Calculated properties

EuPt4Ge2 [Cmmm]
functional: DFT-r2SCAN
V/N: 18 Å3/atom

Be₃CuNa₂P₃ [#186]
functional: r2SCAN+rVV10
V/N: 16 Å3/atom

ThPtGe [P63/mmc]
functional: DFT-r2SCAN
V/N: 22 Å3/atom

MgBaLi₂N₂ [#115]
functional: DFT-r2SCAN
V/N: 15 Å3/atom

RuPS [#14]
functional: DFT-PBE
V/N: 15 Å3/atom

FeZnF₄ [#65]
functional: r2SCAN+U
V/N: 12 Å3/atom

SrIn2Te2Br2 [P3m1]
functional: r2SCAN+rVV10
V/N: 36 Å3/atom

Ni₅Mo₄Si₃ [#10]
functional: DFT-r2SCAN
V/N: 12 Å3/atom

MoCrTl₃Cl₉ [#160]
functional: DFT-r2SCAN
V/N: 27 Å3/atom

Sr3RuMoO7 [I4mm]
functional: DFT-r2SCAN
V/N: 13 Å3/atom

CdHf₂N [#194]
functional: DFT-r2SCAN
V/N: 17 Å3/atom

W₂Ho₃B₁₀ [#191]
functional: DFT-PBE
V/N: 10 Å3/atom

InCs₂SbI₆ [#225]
functional: r2SCAN+rVV10
V/N: 46 Å3/atom

YLiSiO₄ [#9]
functional: DFT-r2SCAN
V/N: 11 Å3/atom

HeAl₂F₆ [#227]
functional: DFT-r2SCAN
V/N: 12 Å3/atom

CsAlS2 [C2/c]
functional: r2SCAN+rVV10
V/N: 30 Å3/atom

TiAg₂Br₂F₄ [#139], nonmagnetic calculation
functional: r2SCAN+rVV10
V/N: 19 Å3/atom

LuSBr [#59]
functional: optB86b-vdW
V/N: 28 Å3/atom

Ga₆Fe₆Sc [#71]
functional: DFT-r2SCAN
V/N: 14 Å3/atom
experiment: volume = 13.99 Å³/atom (diffraction)

Ag₁₇Ba₂ [#166]
functional: r2SCAN+rVV10
V/N: 20 Å3/atom

Rb₂Sb₃ [#69]
functional: r2SCAN+rVV10
V/N: 42 Å3/atom

cadmium zirconate [#161]
functional: DFT-r2SCAN
V/N: 13 Å3/atom

NaPdH3 [Pm-3m]
functional: DFT-r2SCAN
V/N: 9 Å3/atom

MoErB₃ [#11]
functional: DFT-PBE
V/N: 12 Å3/atom
experiment: volume = 11.31 Å³/atom (diffraction)